DFT results

Al₃GaSb₂As₂ [No. 35], +3.6% (001) biaxial strain by DFT-PBE => calculated minimum direct band gap 0.299 eV
SnSi₄Ge₅ [No. 119], ε_[110] = +1%, uniaxial by DFT-PBEsol => strain energy per atom 0.648 meV atom⁻¹, uniaxial normal stress (compression negative) 0.977 GPa
NdAlGe [No. 109], +1.2% (001) biaxial strain by SevenNet-l3i5 (machine-learned potential) => mean atomic volume 23 A^3/atom
Ge3Si5 [P3m1] by GFN1-xTB (tight binding) (remark: without LO-TO splitting) => highest Γ-point phonon frequency 438 cm⁻¹
YGa₂N₃ [No. 8], under 2.5 GPa pressure by PET-OMAD-S (machine-learned potential) => mean atomic volume 13 A^3/atom
CoW [No. 51] by DFT-PBEsol => formation enthalpy 0.0 eV per atom
Mo₄SeTe₇ [No. 6] by rev-vdW-DF2 => average of the 6 shortest interatomic distances from the Mo site 2.708 Å
ScYN₂ [No. 123] by MACE-MPA-0 (machine-learned potential) => mean atomic volume 13 A^3/atom
Co₃PtSiGe [No. 6] by DFT-PBE => average of the 13 shortest interatomic distances from the Pt site 2.684 Å
NaCl-type sodium iodide by SevenNet-l3i5 (machine-learned potential) => formation enthalpy -1.4 eV per atom [measured: formation enthalpy = -288 kJ/mol (298 K)]
β-Si3N4 [P63/m], +0.5% biaxial strain in the (0001) plane by HSE06@PBE => calculated Eg 5.9 eV [measured: unstrained Si3N4 (amorphous): band gap = 5.0 eV (stoichiometric)]
Cd₃ZnS₄ [No. 6], +0.5% (001) biaxial strain by HSE06@PBE => calculated Eg 2.2 eV
KYCdN₂ [No. 115] by PET-MAD-S 1.6 (machine-learned potential) (remark: without LO-TO splitting) => highest Γ-point phonon frequency 412 cm⁻¹
2H-indium(III) arsenide by DFT (LDA) => mean atomic volume 27 A^3/atom [measured: InAs (F-43m): volume = 27.79 Å³/atom (diffraction)]
Ta₂Ti₃Si [No. 194] by DFT-PBEsol => calculated density 9.286 g cm⁻³, average nearest-neighbor distance ⟨dNN⟩ 2.648 Å, unit-cell parameter a 5.053 Å, c-axis length 8.631 Å, average of the 6 shortest interatomic distances from the Ti site 2.561 Å
PtCoSi [No. 216] by DFT-PBEsol => density of states within about 0.2 eV of the Fermi energy 1.181 states/eV per atom, average vF 2.647 10⁵ m/s
TaMo₂ReS₈ [No. 25] by r²SCAN+rVV10 => density of states within about 0.4 eV of the Fermi energy 0.364 states/eV per atom
B₃P₂As [No. 119], uniaxial [100] strain of +1%, laterally clamped by DFT-PBEsol => electron band mass 0.32 m0
WMoS₃Te [No. 44], -0.75% (010) biaxial strain by PBE+D3(BJ) => d_max from Mo to its first coordination shell 2.413 Å, strain perpendicular to the (010) plane 0.294 %
SnSi₅ [No. 11], -1% (001) biaxial strain by DFT (r2SCAN) (remark: doubtful: the gap is so narrow that the bands may be inverted) => electron band mass 0.26 m0
SrGa2 [P6/mmm], -3% uniaxial strain along [1-100] by SCAN => mean atomic volume 25 A^3/atom
ZrTiPd₂Sn₂ [No. 115], under 6 GPa pressure by DFT-PBE => lowest optical phonon frequency at Γ (imaginary shown as negative) 98.99 cm⁻¹
Li₈SiGeO₈ [No. 38], ε_[010] = -1.6%, uniaxial by DFT-PBEsol (remark: doubtful) => reciprocal of the direction-averaged inverse hole effective mass 2.242 m0
YGa3Al2N6 [Cm] by PET-OMAD-S (machine-learned potential) => lowest optical phonon frequency at Γ (imaginary shown as negative) 90.30 cm⁻¹
PbTiBr6, sheet, +1.6% uniaxial strain along a shortest lattice vector by DFT (LDA) => average nearest-neighbor distance ⟨dNN⟩ 2.541 Å, vertical distance between the top and bottom atoms 2.970 Å, min. Ti–1NN distance 2.484 Å, d_max from Ti to its first coordination shell 2.494 Å, lateral strain ε_lat (in-plane) -1.140 %
Cs₃Sb (caesium antimonide) [No. 225], under 2 GPa pressure by GW (G₀W₀@LDA) => calculated Eg 1.5 eV [measured: Cs3Sb (DO3, Fm-3m) at ambient pressure: band gap = 1.6 eV]
Ni₄Au₅Sn₃ [No. 156] by LAK (remark: doubtful: it includes the strain energy of another functional's geometry) => formation enthalpy 0.2 eV per atom
SnGeTi₂O₈ [No. 143] by DFT (r2SCAN) => mean atomic volume 23 A^3/atom
Rb2Ca2AsSb [P4mm], +0.5% biaxial strain in the (001) plane by PBEsol+D3(BJ) => strain energy per atom 0.180 meV atom⁻¹, mean in-plane stress σ∥ (positive = tensile) 0.192 GPa
BiGaO₃ [No. 74] by DFT-PBE (remark: doubtful: it includes the strain energy of another functional's geometry) => energy per atom referenced to the Pm3̄m structure -125.0 meV atom⁻¹
ZnS [P63mc], +4.5% biaxial strain in the (0001) plane by DFT-PBEsol => strain perpendicular to the (0001) plane -2.719 %
Bi2ScIn3Sb2Te12, sheet, -1.5% biaxial strain in its plane by MACE-MPA-0 (machine-learned potential) => strain energy per atom 3.148 meV atom⁻¹, average in-plane stress (tensile positive) -1.080 N/m